Simulation summary

Crystal	Symmetry	measured	Theory	Result
Pd₆InSb (palladium indium antimonide)	P4/mmm	-	r²SCAN	mean Bader basin volume (Pd) 16.2 Å³; mean Bader basin volume (In) 14.8 Å³; mean Bader basin volume (Sb) 16.8 Å³
Ba2CdAsP	Cmc21	-	r²SCAN+rVV10	nearest neighbours (Cd–As) 2.73 Å; nearest neighbours (Cd–P) 2.79 Å; nearest neighbours (Ba–As) 3.17 Å
Cs₂NiFeS₄ (cesium nickel iron sulfide)	Fddd	-	r²SCAN+rVV10	mean electron mass 2.10 m_e
Cs₇Fe₂O₈ (cesium iron oxide)	P2₁/c	-	r²SCAN+U	elastic constant (C11) 34.2 GPa; elastic constant (C12) 17.6 GPa; elastic constant (C13) 20.7 GPa; elastic constant (C22) 47.5 GPa; elastic constant (C23) 18.3 GPa; elastic constant (C33) 48.1 GPa
Y₂ZnO₄ (yttrium zinc oxide)	C2/m	-	r²SCAN	electrons per atom (filled shells, Y 4d) 1.2; band centre from the valence band top (filled shells, Y 4d) -2.45 eV; electrons per atom (filled shells, Zn 3d) 9.9; band centre from the valence band top (filled shells, Zn 3d) -5.08 eV; electrons per atom (filled shells, O 2p) 5.0; band centre from the valence band top (filled shells, O 2p) -1.81 eV
Ag5BiF8	I-4	-	r²SCAN	energy of formation -1.58 eV/atom
4Hc-tantalum diselenide	P6₃mc	TaSe2 (P63/mmc): plasma energy = 0.746 eV (single crystal, along c, polarised reflectivity)	r²SCAN+rVV10	plasma frequency 2.06 eV; rms Fermi velocity 2.81 ×10⁵ m/s; resistivity times mean free path 35.5 ×10⁻¹⁶ Ω m²; lowest plasma frequency 1.15 eV; highest plasma frequency 2.39 eV; resistivity times mean free path along best axis 25.4 ×10⁻¹⁶ Ω m²
Nb₂NiSn intermetallic	P4/mmm	-	r²SCAN	interband ε2 (3 eV) 14; interband ε2 (5 eV) 14
NaTl3Nb4O9(PO4)2	Ama2	-	r²SCAN	mean electron mass 1.60 m_e
K2HfBr4Cl2	C2/m	-	r²SCAN+rVV10	distance to the next valence band 0.13 eV
Rb₃NaSe₂O₆	P-3m1	-	r²SCAN	mean Bader charge (Rb) 0.86 e; mean Bader charge (Na) 0.91 e; mean Bader charge (Se) 1.91 e; mean Bader charge (O) -1.22 e
CuK₂GeBr₅	Cmc2₁	-	r²SCAN+rVV10	electrons per atom (filled shells, Ge 4p) 1.6; electrons per atom (filled shells, Br 4p) 5.5; band centre from the valence band top (filled shells, Br 4p) -3.54 eV